PBEsol predicts that ordered Hf0.25Zr0.25Ti0.5O2 (space group P1) has an alloy formation enthalpy from the Pc parent compounds ZrTiO4 and HfTiO4 of 0.090 meV per atom.
PBEsol predicts that a neutral Li interstitial defect in α-Sn (space group Fd-3m) (32-atom cell, from the pure elements) has a formation energy of -0.34 eV.
HSE06 predicts that the (11-20) Ge1 Mg1 N2 surface (space group P3m1) (6.4 Å film) has an ionization energy of 5.85 eV.
PBE+D3(BJ) predicts that a 2D sheet of Br1 P1 Pt2 (space group R3m) (1 layer) (remark: doubtful) has an electron affinity χ of 5.01 eV.
PBE predicts that the (010) Mo1 Nb1 surface (space group Cmmm) (6.9 Å film) has a DOS within ~0.2 eV of E_F of 1.052 states/eV per atom.
PET-MAD-S 1.6 (machine-learned potential) predicts that Ga2AlNP2 (space group Cm) (remark: without LO-TO splitting) has an ω_max(Γ) of 648 1/cm.
PBEsol predicts that a Hf-on-Nb substitution (next to 6 C) in C2 N3 Nb2 W3 (space group P3m1) (25% Hf) has a DOS within ~0.4 eV of E_F of 0.283 states/eV per atom.
LAK gives the neutral C vacancy (next to 3 Hf and 3 Ti) in C2 Hf2 N3 Ti3 (space group R3m) (40-atom cell, from the pure elements) (remark: doubtful: it includes the strain energy of another functional's geometry) a formation energy of 1.77 eV.
HSE06@PBE gives the (001) surface of clinopyroxene MgGeO3 (space group C2/c) (7.6 Å film) a computed minimum direct energy gap of 3.706 eV. In the lab, bulk MgGeO3 (Pbca) shows an optical gap of 5.68 eV (polycrystal, 295 K, diffuse reflectance).
PBE predicts that an Al-on-Ge substitution (next to 4 Ge) in ordered Si0.5Ge2.5C (space group P-42m) (1 in 20) has an a-axis length of 5.089 Å, a lattice parameter c of 5.327 Å, a doped-site bond distance d_avg, averaged over the 4 nearest neighbours of 2.404 Å and a change in average atomic volume of 0.029 %.
r²SCAN+D3(BJ) predicts that a sheet of Cd3Br4Cl2 (space group P-1) (2 layers) has an electron band mass of 0.36 m_e.
TPSS predicts that Ti (space group P6/mmm) has a DOS within ~0.4 eV of E_F of 1.134 states/eV per atom.
rev-vdW-DF2 gives a 2D sheet of orthorhombic SiP (space group Cmc21) (2 layers) an electron affinity χ of 4.16 eV.
r2SCAN predicts that Bi substituting for Sn in HfSn3S8 (space group R-3m) (1 in 6) has a computed largest gap near E_F of 0.520 eV and a computed highest occupied to lowest unoccupied eigenvalue gap of 0.000 eV.
PBE predicts that In1 N4 Sc2 Y1 (space group Pmm2) has an a-axis length of 3.304 Å, a lattice parameter b of 4.677 Å and a lattice parameter c of 6.596 Å.
LDA gives the (001) pyrite FeS2 surface (7.9 Å film) (remark: doubtful) an electron affinity χ of 4.75 eV.
LDA gives the (001) Co1 S1 Sb1 surface (space group P213) (8.6 Å film) an ionization energy of 4.83 eV.
PET-OMAD-S+D3(BJ) (machine-learned potential) predicts that ordered Al0.3In0.5Ga0.2As (space group Pm) has an average volume per atom of 24.7 Å³/atom.
r2SCAN predicts that the (11-20) wurtzite CdTe surface (9.2 Å film) has an ionization energy of 5.69 eV. In the lab, CdTe (F-43m) shows an ionisation energy of 5.9 eV (photoemission threshold).
SCAN predicts that the (010) Al2 As3 Ga1 surface (space group Imm2) (12.2 Å film) has an ionization energy of 5.40 eV.
rev-vdW-DF2 predicts that a sheet of Hf3SSe5 (space group R3) (1 layer) has an electron affinity χ of 5.17 eV.
PBE gives the (110) Mg1 Ti1 surface (space group Pm-3m) (9.4 Å film) a WF of 3.00 eV.
TPSS gives C1 Ge1 Si1 Sn1 (space group R3m) a DOS within ~0.4 eV of E_F of 0.059 states/eV per atom.
PBEsol predicts that an Al-on-Ge substitution in ordered PtGe0.5Si0.5 (space group Pmn21) (1 in 8) has a DOS within ~0.4 eV of E_F of 0.250 states/eV per atom.